First-principles data

HSE06@PBE run on beta-SbO2 (C2/c) finished: calculated band gap = 3.30 eV [measured: SbO2 (phase not stated): optical gap 2.95 eV (UV spectroscopy)]
GW (G₀W₀@PBE) run on Ba2YNbO6 (Fm-3m) finished: calculated band gap = 4.39 eV [measured: band gap 3.8 eV (powder, diffuse reflectance)]
HSE06 run on anatase-type ZrO2 (I41/amd) finished: calculated band gap = 5.52 eV [measured: ZrO2 (phase not stated): band gap 5.8 eV (indirect)]
PBE run on rhombohedral Ni2CoTeO6 (R3), +1.5% shear strain between [11-20] and [0001] (remark: doubtful: the gap is so narrow that the bands may be crossed or inverted) finished: calculated band gap = 0.11 eV
HSE06@PBE run on RbInS2 (I-42d), at 1.5 GPa finished: calculated band gap = 2.84 eV
PBEsol run on Mn2Ir3Au3 (P-4m2), on the lattice of Mn2Co3Au3 finished: calculated band gap = 0.00 eV
HSE06@PBE run on Al4Te2SeS (P3m1), +2% uniaxial strain along [1-100] finished: calculated band gap = 1.43 eV
PBE+U run on monoclinic V2Cu2O7 (C2/m), +3.38% shear strain between [100] and [010] finished: calculated band gap = 1.85 eV [measured: unstrained V2Cu2O7 (C2/c): band gap 2.22 eV (powder, diffuse reflectance)]
PBE run on GeSnSe4, sheet finished: calculated band gap = 0.25 eV
PBEsol+D3(BJ) run on monoclinic ordered Ga2.5Al0.5NP2 (Cm) finished: calculated band gap = 0.31 eV
vdW-DF-C09 run on monoclinic VNb2TaO10 (Pm) finished: calculated band gap = 1.35 eV
PBE run on TaSiC2 (P3m1), +0.5% biaxial strain in the (0001) plane finished: calculated band gap = 0.00 eV